Calculated properties

Crystal & Space group & System & Method & Remark & Result & measured \\
\hline
indium gallium vanadium antimonide (InGa3VSb5) & R3m & - & r²SCAN & - & formation energy -0.1 eV per atom & - \\
lanthanum indium oxide (LaInO3) & P63/mmc & - & AM05 & - & calculated band gap 2.3 eV & - \\
rubidium gold iodide (Rb4AuI3) & Cmmm & at 6 GPa & r²SCAN & without LO-TO splitting & highest zone-center phonon frequency 152 cm⁻¹ & - \\
antiperovskite InCo3N & - & - & r²SCAN & - & volume 11 Å³ per atom & - \\
silver lead oxide (Ag2PbO2) & C2/c & -1.2% biaxial strain in the (010) plane & r²SCAN & - & lowest optical phonon at the zone centre (negative if imaginary) 36.48 cm⁻¹; mean electronic relative permittivity 6.852; long-wavelength refractive index (mean over directions) 2.618 & - \\
Sr2SiO4 & P21/m & - & r²SCAN & - & mean distance from the Si site to its 4 nearest neighbours 1.637 Å & - \\
cadmium thorium bromide (CdThBr6) & C2/m & - & HSE06+D3(BJ) & without LO-TO splitting & highest zone-center phonon frequency 198 cm⁻¹ & - \\
Ca2ZnNi2 & Immm & +1.6% biaxial strain in the (100) plane & HSEsol & - & volume 19 Å³ per atom & - \\
CsRbLi4AsP & Pmm2 & - & r²SCAN & - & calculated smallest direct gap 1.107 eV & - \\
PdBaGeSi2 & I4mm & - & SevenNet-l3i5 (machine-learned potential) & - & shear modulus (Hill average) 22.61 GPa; Young's modulus (Hill average) 61.22 GPa; elastic constant C11 105.5 GPa; elastic constant C12 55.08 GPa; elastic constant C13 54.32 GPa; elastic constant C33 90.71 GPa & - \\
BeTe & F-43m & +2.4% biaxial strain in the (110) plane & r²SCAN & - & volume 24 Å³ per atom & - \\
NaIO3 & R3m & - & PBEsol & - & formation energy -0.9 eV per atom & NaIO3 (Pnma): formation enthalpy = -481.8 kJ/mol (298.15 K, National Bureau of Standards evaluation of thermochemical measurements) \\
B4CO4 & I-4 & at 5 GPa & PBEsol+D3 & - & calculated band gap 5.3 eV & - \\
HfAuAgZn intermetallic & Imm2 & - & PET-OMat-S (machine-learned potential) & - & volume 18 Å³ per atom & - \\
CaIrO3-type MgGeO3 & - & -1% biaxial strain in the (010) plane & PBEsol & - & lowest optical phonon at the zone centre (negative if imaginary) 121.6 cm⁻¹; mean electronic relative permittivity 3.970; long-wavelength refractive index (mean over directions) 1.992 & unstrained MgGeO3 (phase not stated): refractive index = 1.759 (at 589 nm, greatest principal value) \\
TiCoAl2 intermetallic & P4/mmm & - & PET-OMat-S (machine-learned potential) & - & lowest optical phonon at the zone centre (negative if imaginary) 189.9 cm⁻¹ & - \\
BSi2As & I-42d & +1.5% biaxial strain in the (001) plane, other dimensions held & B3PW91 & - & calculated band gap 1.1 eV & - \\
strontium nickel fluoride (SrNi2F6) & P-31m & - & HSE06 & - & formation energy -3.0 eV per atom & - \\
YCaSbS & R3m & - & PET-OMat-S (machine-learned potential) & - & volume 27 Å³ per atom & - \\
Bi2O2Te & I4/mmm & - & LDA & - & volume 19 Å³ per atom & - \\
hafnium iridium germanide (HfIrGe2) & P4/nmm & - & PBEsol & - & density of states within about 0.2 eV of the Fermi level 0.391 states/eV per atom; shear modulus (Hill average) 83.86 GPa; Young's modulus (Hill average) 211.7 GPa; elastic constant C11 246.1 GPa; elastic constant C12 122.3 GPa; elastic constant C13 90.60 GPa & - \\
indium sulfide (In2S3) & R-3c & -3% biaxial strain in the (11-20) plane & r²SCAN & - & lowest optical phonon at the zone centre (negative if imaginary) 64.17 cm⁻¹ & - \\
beryllium zinc selenide (BeZnSe2) & P-4m2 & - & DD-r²SCANH & - & calculated smallest direct gap 3.942 eV & - \\
V4CP2N & P-3m1 & - & vdW-DF3-opt2 & - & volume 11 Å³ per atom & - \\